First-principles data

- Al3SbP2 [Cc]: DFT (PBEsol) (remark: doubtful: it includes the strain energy of another functional's geometry) energy of mixing ΔE_mix (reference states: AlP and AlSb, both in space group F-43m) 34.99 meV atom⁻¹
- 3R-MoSSe [R3m], sheet, 1 layer: PBE+D2 (remark: doubtful: it includes the strain energy of another functional's geometry) E_f -0.71 eV per atom
- TaMoSSe3 [P3m1], neutral S-on-Se antisite (site 1 of 3), 24-atom cell: DFT (PBE) (remark: doubtful) N(E) within ~0.4 eV of EF 0.351 states/eV per atom
- TiWC2 [R-3m], (11-20) surface, 6.0 Å film: DFT-LDA average nearest-neighbor distance 2.040 Å, height difference between the highest and lowest nuclei in the film 4.585 Å, minimum nearest-neighbour distance 1.988 Å
- ordered Hf0.5Zr0.5STe [#6]: PBE+D3(BJ) E_f -1.27 eV per atom
- Ca2Si3C [#155]: PBEsol+D3(BJ) N(E) within ~0.4 eV of EF 0.298 states/eV per atom
- CuAu-I-type GaSb0.5As0.5, Al substitutional on Ga (Al_Ga), 1 out of 16: DFT (PBE) cell parameter a 4.229 Å, cell parameter along the c axis 5.993 Å, mean dopant–neighbour distance over the 4 closest atoms 2.591 Å, relative change in volume per atom -0.015 %
- SnZrBa2O6 [#225]: LAK computed maximum gap around the Fermi energy 5.077 eV, computed energy of the lowest unoccupied state relative to the highest occupied state 5.077 eV [measured: BaZr0.5Sn0.5O3 (alloy, Pm-3m): band gap = 4.2 eV (UV-vis diffuse reflectance at room temperature)]
- NbTaC [#156]: WC N(E) within ~0.2 eV of EF 0.303 states/eV per atom
- β-NaS, biaxially strained by +1% in the (0001) plane: HSE06 hybrid DFT computed maximum gap around the Fermi energy 2.500 eV, computed energy of the lowest unoccupied state relative to the highest occupied state 2.500 eV
- ε-Ti2N, (001) slab, t_film = 7.5 Å: DFT (PBEsol) average nearest-neighbor distance 1.991 Å, height difference between the highest and lowest nuclei in the film 5.973 Å, minimum nearest-neighbour distance 1.906 Å
- ordered Hf0.5Zr0.5O2 [#11], (010) slab, t_film = 7.2 Å: SevenNet-l3i5+D3(BJ) (machine-learned potential) γ_surf 1.31 J m-2